formula, symmetry, system, functional, remark, result, experiment
PuRu2, P6_3/mmc, -, MACE-MPA-0 (machine-learned potential), -, lowest optical phonon at the zone centre (negative if imaginary) 17.71 cm⁻¹, -
Zn8Pb, I4/mmm, -, HSE06, -, volume 17.3 Å³ per atom, -
HgInGa4Se8, P-42m, -, PBEsol, -, energy of formation -0.46 eV per atom, -
Pb5S2SeTe2, I4mm, at p = 1 GPa, LDA, -, calculated smallest direct gap 0.493 eV, -
VMoNi8, P4/m, -1.6% uniaxial strain along [100], r²SCAN, -, "density of states within about 0.2 eV of the Fermi level 1.123 states/eV per atom; energy relative to the unstrained cell 1.650 meV/atom; uniaxial stress, positive in tension -2.727 GPa", -
zinc metasilicate ilmenite, -, -, PBEsol, -, shear modulus (Hill average) 69.14 GPa; Young's modulus (Hill average) 186.6 GPa; elastic constant C11 431.3 GPa; elastic constant C12 162.9 GPa; elastic constant C13 99.73 GPa, -
ZrRu6Si5, Cmmm, -, mBEEF, doubtful: it includes the strain energy of another functional's geometry, energy of formation -0.70 eV per atom, -
Nb6MnMg, Pm-3, [111] axis strained uniaxially by -1.6%, HSE06, -, volume 17.0 Å³ per atom, -
TiCoSi, Pnma, -, PBEsol+DMFT, -, largest lasting moment of a d shell in the paramagnet 0.149 μB; largest instantaneous moment of a d shell 1.615 μB; mass enhancement of the quasiparticles 1.255, -
KInS2, Pna2_1, -, r²SCAN, -, calculated smallest direct gap 2.585 eV, -
ErPdAs, F-43m, -, PET-OMat-S (machine-learned potential), -, volume 21.2 Å³ per atom, -
Cr3Ge, Fm-3m, +1% (111) biaxial strain, PET-OMat-S (machine-learned potential), -, "energy relative to the unstrained cell 2.170 meV/atom; mean in-plane stress, positive in tension 2.749 GPa", -
K2Hf2O5, C2/m, -, SCAN+rVV10, doubtful, hole mass (harmonic mean over directions) 2.464 m_e, -
C4H7BrINS2, Cc, [100] axis strained uniaxially by -4.5%, rVV10, doubtful, mean electron mass 9.06 electron masses, -
Ta3MoSe8, Imm2, [100] axis strained uniaxially by -0.5%, r2SCAN+D3(BJ), -, longest distance from Mo to its first shell of neighbours 2.556 Å; mean transverse strain 0.107 %, -
V2Pt3, I4/mmm, -, BEEF-vdW, -, density of states within about 0.2 eV of the Fermi level 0.751 states/eV per atom, -
Pd2AgSn, P4/mmm, on the lattice of Pd2CuSn, r²SCAN, -, density of states within about 0.2 eV of the Fermi level 0.410 states/eV per atom; mean Fermi velocity 6.808 10⁵ m/s; shear modulus (Hill average) 61.44 GPa; Young's modulus (Hill average) 168.8 GPa; elastic constant C11 277.1 GPa; elastic constant C12 185.7 GPa, -
calcium disulfide (CaS2), C2/c, -, r²SCAN, doubtful, mean electron mass 0.33 electron masses, -
Ti5WCo4, P4/mmm, at p = 5 GPa, LDA, -, density of states within about 0.2 eV of the Fermi level 1.027 states/eV per atom, -
La5Bi4Sb, Immm, -, PBEsol, -, energy of formation -1.10 eV per atom, -
Ce2Cu2O2TeS, Imma, -, r2SCAN+SOC, -, net moment 0.24 μB per atom, -
TiMo2TaSe8, P-6m2, -, HSE06, doubtful: it includes the strain energy of another functional's geometry, energy of formation -0.88 eV per atom, -
double perovskite BYNO, -, -, GW (G₀W₀@PBE), -, calculated smallest direct gap 4.487 eV, "band gap = 3.8 eV (powder, diffuse reflectance)"
Ti5Mo3C2N2, C2, -, r²SCAN, -, density of states within about 0.4 eV of the Fermi level 0.594 states/eV per atom, -
CsInCdCl6, P312, -, PBEsol, -, elastic constant C33 17.90 GPa; elastic constant C44 6.40 GPa; Poisson's ratio (Hill average) 0.336; longitudinal speed of sound in a polycrystal 2.791 km/s; transverse speed of sound in a polycrystal 1.387 km/s; elastic Debye temperature 144.4 K, -
bcc antimony, -, at p = 2 GPa, r²SCAN, -, lattice constant a 3.737 Å; density 7.746 g/cm³; mean distance to the nearest neighbour 3.237 Å; shortest distance from Sb to its first shell of neighbours 3.237 Å; longest distance from Sb to its first shell of neighbours 3.237 Å; change in volume -2.798 %, "Sb (α (rhombohedral), R-3m) at ambient pressure: density = 6.697 g/cm³ (299 K)"
Gd2CrO6, I-42m, -, CHGNet 0.3.0 (machine-learned potential), -, bulk modulus 104 GPa, -
In2HfSiO7, Cm, +1.6% uniaxial strain along [001], evGW@r2SCAN, -, calculated band gap 5.50 eV, -
InVO4, I41/a, +4.5% shear strain between [100] and [001], HSE06, doubtful, hole mass (harmonic mean over directions) 1.757 m_e, -
Ga6AsP5, C222, -, GFN1-xTB (tight binding), -, volume 22.7 Å³ per atom, -
Co5Pd4Ni, P3m1, -2% uniaxial strain along [1-100], PBEsol, -, mean transverse strain 0.630 %, -
Co4AgPd, P4/mmm, -, EAM (force field), -, elastic constant C44 84.38 GPa; Poisson's ratio (Hill average) 0.350; longitudinal speed of sound in a polycrystal 4.964 km/s; transverse speed of sound in a polycrystal 2.384 km/s; elastic Debye temperature 339.9 K, -